First-principles data

Calculations on CuZn2GaS4 in I-42m with PBE+D3(BJ) yield a CBM effective mass of 0.16 mₑ.
With DFT-r2SCAN, we obtain for LuScSi2O7 in C2 an a of 6.642 angstrom, a lattice parameter b of 8.640 angstrom, a length of lattice vector c of 4.694 angstrom, a ρ_calc of 4.894 g/cm³, an average nearest-neighbor distance of 1.721 angstrom and a β (conventional cell) of 102.1 deg.
Calculations on Ga7BAs8 in Pm with DFT-PBEsol yield an E_f of -0.23 eV per atom.
Calculations on W3GeSi5 in Cm (+3.6% (001) biaxial strain, out-of-plane dimension fixed) with DFT-PBEsol yield an average nearest-neighbor distance of 2.645 angstrom, a d_min(Si–first shell) of 2.630 angstrom and a longest center-to-vertex distance in the Si coordination polyhedron of 2.766 angstrom.
With DFT (LDA), we obtain for Mo3ReS5Se3 in P3m1 (biaxially strained by -1.6% in the (0001) plane) a DOS within ~0.4 eV of EF of 0.253 states/eV per atom.
Calculations on CaF2-type nickel disilicide with DFT-PBEsol yield a DOS within ~0.2 eV of EF of 0.298 states/eV per atom and an average Fermi velocity of 6.650 10⁵ m/s.
Calculations on As2Te3 in C2/m with HSE06@PBE yield a calculated bandgap of 0.49 eV. Experiment gives As2Te3 (C2/m) a band gap of 1.0 eV (monoclinic, 0 K).
Calculations on CdIBr in P4/nmm with PET-OMat-S (machine-learned potential) yield an E_f of -0.49 eV per atom.
Calculations on MoSn3S8 in R-3m with PET-OMat-S (machine-learned potential) (remark: without LO-TO splitting) yield a top zone-centre optical mode of 299 cm-1.
Calculations on Pb5Se2Te3 in C2/m (biaxially strained by -0.5% in the (001) plane) with DFT-r2SCAN (remark: doubtful) yield a harmonic mean of the directional hole effective masses of 0.112 mₑ.
With DFT-PBEsol, we obtain for MnGe2 in Fmmm (remark: not the ground state) a magnetic moment of 0.00 μB per atom.
With DFT-PBEsol, we obtain for NaCoF3 in Cmcm a volume of 11.2 Å³/atom. In experiments on NaCoF3 (Pnma), the volume is 11.83 Å³/atom (293 K, diffraction).
With DFT-r2SCAN, we obtain for SrZn2Ge2 in I4/mmm (at a pressure of 0.5 GPa) an a of 4.375 angstrom, a length of lattice vector c of 10.52 angstrom, a ρ_calc of 5.998 g/cm³, an average nearest-neighbor distance of 2.712 angstrom, a d_min(Zn–first shell) of 2.578 angstrom and a longest center-to-vertex distance in the Zn coordination polyhedron of 2.578 angstrom. In the lab, SrZn2Ge2 (I4/mmm) at ambient pressure shows a = 4.391, c = 10.632 Å (powder XRD).
With MS2, we obtain for tantalum phosphide in P-6m2 a DOS within ~0.2 eV of EF of 0.141 states/eV per atom.
Calculations on SnSiO4 in Cmmm (biaxially strained by -1% in the (001) plane) with DFT-PBEsol yield an a of 6.212 angstrom, a lattice parameter b of 6.371 angstrom, a length of lattice vector c of 2.977 angstrom, a ρ_calc of 5.942 g/cm³, an average nearest-neighbor distance of 1.831 angstrom and a d_min(Si–first shell) of 1.743 angstrom.
Calculations on Cr4GaTlC2 in P-6m2 with PET-OMat-S (machine-learned potential) yield a volume of 12.3 Å³/atom.
With DFT-PBEsol, we obtain for a freestanding sheet of tungsten diselenide (biaxially strained in plane by +1%) a strain energy of 2.834 meV atom⁻¹ and a mean normal membrane stress (tension positive) of 1.474 N/m.
Calculations on Cr4B6O15 in P1 with DFT-r2SCAN yield a largest single-site spin moment (m_max) of 2.860 μB.
Calculations on W4Nb in I4/mmm with DFT-PBE yield a ρ_calc of 16.69 g/cm³, an average nearest-neighbor distance of 2.761 angstrom, an a of 3.201 angstrom, a length of lattice vector c of 16.08 angstrom and an average distance from the Nb site to its 14 nearest neighbors of 2.975 angstrom.
Calculations on Au2PbPAs in Amm2 with DFT-PBE yield an E_f of -0.07 eV per atom.
With revPBE+D3, we obtain for GeSi3O8 in P-4m2 (remark: doubtful: it includes the strain energy of another functional's geometry) an E_f of -2.08 eV per atom.
Calculations on ZrTiS4 in P-3m1 (+5.4% shear strain between [0001] and [1-100]) with PBE+D3(BJ) (remark: without LO-TO splitting) yield a top zone-centre optical mode of 368 cm-1.
With DFT-PBE, we obtain for BaSrCrBiSe6 in F-43m an E_f of -0.76 eV per atom.
Calculations on VNbO4 in Cmmm with DFT-r2SCAN yield an a of 6.507 angstrom, a lattice parameter b of 6.603 angstrom, a ρ_calc of 5.213 g/cm³, an average nearest-neighbor distance of 1.984 angstrom and a longest center-to-vertex distance in the V coordination polyhedron of 2.011 angstrom.